Measurements on CsMgCl3 (P63/mmc) find a band gap of 8.5 eV. According to BLYP, cubic perovskite CsMgCl3 (space group Pm-3m) has a calculated energy band gap of 3.71 eV.

At the HISS level, GeSi4Sn (space group P3m1) shows a calculated energy band gap of 0.87 eV.